First-principles data

crystal & symmetry & theory & remark & bulk modulus [GPa] & experiment \\
\hline
rhombohedral MgCd₄S₂Te₃ & R3m & PBEsol & - & 46 & - \\
monoclinic V₄Se₄BrCl₃ & Cm & r2SCAN+D3(BJ) & - & 32 & - \\
monoclinic LuSbS₄ & C2/c & SevenNet-0 (machine-learned potential) & - & 62 & - \\
tetragonal Mg₄NiCu & I422 & HSE06 & - & 59 & - \\
tetragonal ordered Nb₀.₂₅Ta₀.₇₅ & P4/mmm & LDA & - & 210 & - \\
orthorhombic FeIn₂ & Fmmm & r2SCAN & not the ground state & 61 & - \\
orthorhombic Cu₉SnRh₂ & Immm & PBEsol & - & 170 & - \\
CsGeSe3 & P-1 & PBEsol & - & 14 & - \\
tetragonal CuInSe₂ (copper indium diselenide) & I4̄2m & PBEsol & - & 22 & CuInSe2 (I-42d): bulk modulus = 72 GPa (X-ray diffraction in a diamond anvil cell) \\
cubic Ba₂AuAs & Fm3̄m & PET-OMAD-S (machine-learned potential) & - & 39 & - \\
tetragonal LaIr₂Al₂ & I4/mmm & PBEsol & - & 126 & - \\
monoclinic Cu₂CrInO₄ & C2/m & PBEsol & not the ground state & 152 & - \\
tetragonal Zr₂Ti₂GeSi & P4mm & PBEsol & - & 140 & - \\
cubic NaAu₃ZrSe₄ & P4̄3m & WC & - & 43 & - \\
orthorhombic Ag₂ZnTiS₂Te₂ & Fmm2 & PET-OMAD-S (machine-learned potential) & - & 57 & - \\
cubic Li₂IrSb & F4̄3m & HSE06 & - & 110 & - \\